DFT results

tetrataenite (NiFe) (at 3 GPa) was studied in PBE, where its magnetic moment per atom equals 1.61 μ_B/atom. When Fe0.5Ni0.5 (alloy, Fm-3m) at ambient pressure is measured, the saturation moment per atom is 1.69 μB (experimental value quoted from Swartzendruber et al.).